Calculated properties

formula	symmetry	system	theory	remark	result	measured
cubic TiPtSi	F-43m	Mn_Ti, 12.5% Mn-doped	DFT-PBEsol	-	theoretical width of the largest electronic gap close to E_F 0.241 eV; theoretical HOMO-LUMO energy gap ΔE_HL 0.000 eV	-
monoclinic CsRb3Ba4I12	Pm	-	vdW-DF-C09	-	direction-averaged hole mass m_h (harmonic mean) 0.975 m_0	-
rhombohedral Hf2Zr2TiN5	R-3m	-	rSCAN	-	near-Fermi-level density of states (DOS, window half-width ≈ 0.4 eV) 0.341 states/eV per atom	-
beta-GaS	-	two-dimensional crystal, 1 ML	PBE0@PBE	-	conduction band minimum below the vacuum level 3.15 eV	-
rhombohedral Bi	R-3m	(11-20) surface, d_slab = 11.5 Å	SevenNet-0 (machine-learned potential)	-	surface energy γ 0.24 J/m2	Bi (phase not stated): mean surface energy 0.5 J/m² (513 K)
TaV4WC6	P-6	-	AM05	doubtful: it includes the strain energy of another functional's geometry	E_f -0.15 eV atom⁻¹	-
CaSeO3	Pnma	(110) surface, 10.3 Å film	DFT-PBE	-	theoretical E_g 4.13 eV	-
B1 SrSe	-	(110) surface, d_slab = 6.6 Å	DFT-PBEsol	-	conduction band minimum below the vacuum level 2.65 eV	SrSe (Fm-3m): electron affinity 1.77 eV (temperature dependence of conductivity and thermionic emission)
WMoGe2Si2	P4mm	(110) surface, 9.3 Å film	DFT-PBEsol	-	WF 4.27 eV	-
tetragonal LiFeP	P4/nmm	Mo_Fe, 1-in-8 replacement	DFT-PBEsol	-	cell parameter a 3.671 Å; c 5.981 Å; ⟨d⟩ from the doped site to its 4 NNs 2.357 Å; volume change per atom 2.567 %	-
rhombohedral Ni3Au2	R-3m	-	EAM (force field)	-	lowest zone-center optical phonon frequency (negative if imaginary) 40.00 1/cm	-
CaZn2Sb2	P-3m1	In substituting for Zn, 1 in 12	PET-OMat-S (machine-learned potential)	-	ΔE_sub 0.50 eV	-
orthorhombic MgZnO2	Pmn2_1	(100) surface, d_slab = 6.5 Å	HSE06@PBE	-	conduction band minimum below the vacuum level 3.26 eV	-
4H-SnSe2	P63mc	sheet, 1 layer	DFT-PBE	-	E_vac − E_VBM 5.94 eV	-
tetragonal Ba2IrO4	I4/mmm	P_O (next to 1 Ir), 1-in-20 replacement	DFT-PBE	doubtful: it includes the strain energy of another functional's geometry	ΔE_sub 4.47 eV	-
orthorhombic HfNb3N4	Imm2	Va_Nb[0] (site 1 of 2), 32-atom supercell, referenced to the pure elements	DFT-PBEsol	-	formation energy E_f 1.56 eV	-
trigonal Sc2InN3	P-3m1	-	LAK	-	theoretical E_g 1.65 eV	-
WC-type TaC	-	(11-20) surface, d_slab = 6.0 Å	DFT-PBE	-	near-Fermi-level density of states (DOS, window half-width ≈ 0.2 eV) 0.485 states/eV per atom	-
Nb2As3P	-	(010) film, about 8 Å thick (on the ordered crystal's own axes)	DFT-r2SCAN	-	WF 4.54 eV	-
monoclinic WMoS2Te2	Cm	-	PET-OMAD-S+D3(BJ) (machine-learned potential)	without LO-TO splitting	top zone-centre optical mode 409 1/cm	-
orthorhombic VSn3O8	Immm	-	AM05	-	E_f -1.80 eV atom⁻¹	-
monoclinic MgCd2ZnCo2O6	Cm	-	PET-OMat-S (machine-learned potential)	-	Voigt–Reuss–Hill shear modulus 28.68 GPa; E_Hill 79.15 GPa; maximum zone-centre phonon frequency ω_max of the modelled cell 542.0 1/cm; mixing energy relative to MgCd2Zn3O6 and MgCd2Co3O6 in the Cm structure -0.162 meV per atom	-
rhombohedral TaCu	R-3m	(10-10) surface, d_slab = 4.0 Å	ADP (force field)	-	surface energy γ 2.22 J/m2	-
cubic LaTiO3	Pm-3m	-	SevenNet-l3i5 (machine-learned potential)	-	average volume per atom 12.4 A^3/atom	volume 12.05 Å³/atom (diffraction)